Calculated properties

1. HfSe₅ (Cmcm): r²SCAN+D3(BJ) ρ 6.114 g cm⁻³, average distance from each atom to its closest neighbor 2.538 Å, cell length a 3.681 Å, lattice constant b 13.73 Å, lattice constant c 12.32 Å, mean Hf–neighbor distance (8 nearest neighbors) 2.721 Å
2. Y₃Cu₃SeS₅ (P31m): DFT-PBEsol ρ 4.277 g cm⁻³, average distance from each atom to its closest neighbor 2.420 Å, cell length a 7.232 Å, lattice constant c 5.971 Å, ⟨dNN⟩ (Y site, 4-fold coordination) 2.580 Å
3. YAlF6 (Fm-3m): hybrid DFT (HSE06) ρ 3.035 g cm⁻³, average distance from each atom to its closest neighbor 1.852 Å, cell length a 7.953 Å, ⟨dNN⟩ (Al site, 6-fold coordination) 1.807 Å
4. InCrLi₂O₄ (C2/m): DFT-PBEsol ρ 5.177 g cm⁻³, average distance from each atom to its closest neighbor 2.097 Å, cell length a 5.183 Å, lattice constant b 3.030 Å, lattice constant c 10.11 Å, lattice angle β of the conventional cell 98.69 degrees
5. ScGa₄YN₆ (P3m1): DFT (r2SCAN) ρ 5.321 g cm⁻³, average distance from each atom to its closest neighbor 1.989 Å, cell length a 3.315 Å, lattice constant c 16.30 Å, ⟨dNN⟩ (Sc site, 4-fold coordination) 2.078 Å
6. calcium sulphate (Pmn2₁): hybrid DFT (HSE06) ρ 2.834 g cm⁻³, average distance from each atom to its closest neighbor 1.608 Å, cell length a 6.808 Å, lattice constant b 4.849 Å, lattice constant c 4.832 Å, ⟨dNN⟩ (Ca site, 6-fold coordination) 2.414 Å [experiment: CaSO4 (Cmcm): density = 2.96 g/cm³ (anhydrous)]
7. Sn₂HgZnP₃Sb (P1): DFT (r2SCAN) ρ 5.727 g cm⁻³, average distance from each atom to its closest neighbor 2.480 Å, cell length a 5.926 Å, lattice constant b 5.948 Å, lattice constant c 7.214 Å, ⟨dNN⟩ (Hg site, 4-fold coordination) 2.617 Å
8. Hf4Ti4BiAsSb2 (Amm2): DFT (r2SCAN) ρ 10.05 g cm⁻³, average distance from each atom to its closest neighbor 2.794 Å, cell length a 5.576 Å, lattice constant b 5.575 Å, lattice constant c 15.24 Å, mean Bi–neighbor distance (9 nearest neighbors) 2.864 Å
9. TiHf₂GeO₈ (C222): DFT (r2SCAN) ρ 6.727 g cm⁻³, average distance from each atom to its closest neighbor 1.941 Å, cell length a 5.451 Å, lattice constant b 10.06 Å, lattice constant c 5.451 Å, ⟨dNN⟩ (Ti site, 6-fold coordination) 1.973 Å
10. magnesium nitride chloride (P6₃/mmc): DFT (r2SCAN) ρ 2.936 g cm⁻³, average distance from each atom to its closest neighbor 2.291 Å, cell length a 3.288 Å, lattice constant c 11.85 Å, ⟨dNN⟩ (Mg site, 3-fold coordination) 2.144 Å
11. In₃PSb₂ (P3m1): DFT (r2SCAN) ρ 5.361 g cm⁻³, average distance from each atom to its closest neighbor 2.708 Å, cell length a 4.474 Å, lattice constant c 22.12 Å, ⟨dNN⟩ (In site, 4-fold coordination) 2.751 Å
12. ordered TaAl₁.₅In₀.₅ (Fmmm): DFT (r2SCAN) ρ 6.982 g cm⁻³, average distance from each atom to its closest neighbor 2.779 Å, cell length a 5.585 Å, lattice constant b 9.581 Å, lattice constant c 9.914 Å, ⟨dNN⟩ (In site, 6-fold coordination) 2.827 Å
13. cubic CaZrO3 (Pm-3m): hybrid DFT (HSE06) ρ 4.312 g cm⁻³, average distance from each atom to its closest neighbor 2.221 Å, cell length a 4.102 Å, ⟨dNN⟩ (Zr site, 6-fold coordination) 2.051 Å [experiment: a = 4.02 Å (diffraction); CaZrO3 (perovskite type, Pnma): density = 4.621 g/cm³ (X-ray cell volume)]
14. Cd₈S₆TeSe (Pm): DFT (r2SCAN) ρ 5.010 g cm⁻³, average distance from each atom to its closest neighbor 2.568 Å, cell length a 6.907 Å, lattice constant b 8.484 Å, lattice constant c 7.343 Å, lattice angle β of the conventional cell 90.04 degrees
15. AgYSe₂ (P3m1): DFT (r2SCAN) ρ 5.579 g cm⁻³, average distance from each atom to its closest neighbor 2.679 Å, cell length a 4.195 Å, lattice constant c 6.927 Å, mean Se–neighbor distance (4 nearest neighbors) 2.769 Å [experiment: AgYSe2 (orthorhombic, AgErSe2 type, P212121): density = 5.79 g/cm³ (X-ray density)]
16. SnPbSi2O8 (C2/m): DFT (r2SCAN) ρ 6.876 g cm⁻³, average distance from each atom to its closest neighbor 1.842 Å, cell length a 9.066 Å, lattice constant b 5.975 Å, lattice constant c 4.549 Å, lattice angle β of the conventional cell 91.69 degrees